Simulation summary

sodium vanadium selenide NaVSe$_{2}$ in R$\bar{3}$m
functional: MACE-MPA-0 (machine-learned potential)
cell volume per atom: 22 Å³ per atom

KLaCrO4 in Cmcm, Amm2 order with 78% unlike pairs
functional: DFT (PBEsol)
total magnetic moment per atom: 0.3 Bohr magnetons per atom

CoAgCu3 in Imm2, -1% uniaxial strain along [010]
functional: DFT (PBE)
lattice parameter a: 2.653 Å
cell parameter along the b axis: 3.625 Å
c lattice constant: 13.52 Å
density ρ: 9.130 g cm⁻³
mean distance to the closest neighbouring atom: 2.547 Å
d$_{min}$(Ag–first shell): 2.653 Å

stannite Ag$_{2}$CdSnSe$_{4}$
functional: DFT (PBEsol)
density ρ: 5.811 g cm⁻³
mean distance to the closest neighbouring atom: 2.591 Å
lattice parameter a: 5.986 Å
c lattice constant: 12.16 Å
average of the 4 shortest interatomic distances from the Ag site: 2.594 Å
measured: Ag2CdSnSe4 (orthorhombic, Cmc21): density = 5.821 g/cm³ (calculated from X-ray cell)

Co3Pd in Imm2, spins alternating (100) planes
functional: LAK
density of states within about 0.4 eV of the Fermi energy: 0.771 states/eV per atom
highest spin moment of any atom: 2.192 μB

Ga$_{2}$GeSiO$_{7}$ in Cm
functional: DFT (PBEsol)
computed smallest direct gap: 2.769 eV

BiSbTe3 in P3m1, +4.5% uniaxial strain along [11-20]
functional: r²SCAN+D3(BJ)
cell volume per atom: 34 Å³ per atom

Nb$_{2}$CN in P4/mmm, +1.5% shear, axes [001] and [110]
functional: optB88-vdW
remark: doubtful: the differences between the cells may be largely numerical noise or rounding
density of states within about 0.2 eV of the Fermi energy: 0.464 states/eV per atom

Fe-Co-Pt-Ni compound Fe$_{5}$Co$_{2}$Pt$_{2}$Ni in P4/mmm, uniaxial strain ε = +2% along [110]
functional: DFT (PBEsol)
cell volume per atom: 12 Å³ per atom

ordered Mg$_{0.25}$Zn$_{0.75}$S in Pm, uniaxial strain ε = +1.2% along [010]
functional: HSE06@PBE
computed bandgap: 3.5 eV
measured: Mg0.25Zn0.75S (alloy, P63mc): band gap = 3.95 eV (film, 300 K, optical transmission)

In2TeS in P4/mmm
functional: PW91
remark: doubtful: it includes the strain energy of another functional's geometry
ΔE$_{f}$: -0.3 eV atom⁻¹

GeZn$_{3}$O$_{4}$ in P4/mmm
functional: MACE-MPA-0 (machine-learned potential)
min. optical phonon freq. at Γ (imag. as negative): -219.7 cm^-1